L12 Co3Pt by optB86b-vdW → total magnetic moment per atom 1.4 μ_B/atom
pyrochlore Lu2V2O7, pressure: 9 GPa by revTPSS → total magnetic moment per atom 0.2 μ_B/atom [measured: Lu2V2O7 (Fd-3m): net moment = 0.176 μB/atom (at 5 K, by magnetisation measurements, on a polycrystal)]
Mo3PtSe8 (R-3, No. 148) by PBEsol+SOC → total magnetic moment per atom 0.3 μ_B/atom
Sc4TiVPt6 (C2/m) by AM05 → total magnetic moment per atom 0.3 μ_B/atom
rhombohedral LaNiO3 by r2SCAN+rVV10 → total magnetic moment per atom 0.2 μ_B/atom
stannite-type Cu2MnSnSe4, biaxial ε_∥ = +1%, (001) plane by r2SCAN+rVV10 → total magnetic moment per atom 0.6 μ_B/atom
Zr2VMo (R-3m, No. 166) by PBEsol+SOC → total magnetic moment per atom 0.0 μ_B/atom
BaSrMnWO6 (F-43m, No. 216) by WC → total magnetic moment per atom 0.5 μ_B/atom
Cs2MoOF5 (I4mm, No. 107), biaxially strained by -3.6% in the (001) plane, cell otherwise fixed by HSE06 → total magnetic moment per atom 0.1 μ_B/atom
ScSbCr2O6 (R3, No. 146) by LDA (remark: not the ground state) → total magnetic moment per atom 0.6 μ_B/atom
MnAu5 (Cmmm) by vdW-DF-C09 → total magnetic moment per atom 0.7 μ_B/atom
MnCo2Pd (P4mm, No. 99) by PBEsol → total magnetic moment per atom 1.8 μ_B/atom
CuNiO2 (C2/m), -1% biaxial strain in the (001) plane by r2SCAN (remark: doubtful) → total magnetic moment per atom 0.2 μ_B/atom
RuPtCoNi5 (P4/mmm) by WC → total magnetic moment per atom 0.6 μ_B/atom
LaCo3Al2 (P6/mmm, No. 191) by PBEsol → total magnetic moment per atom 0.1 μ_B/atom
FeCo4Pd (P2/m, No. 10) by N12 → total magnetic moment per atom 1.6 μ_B/atom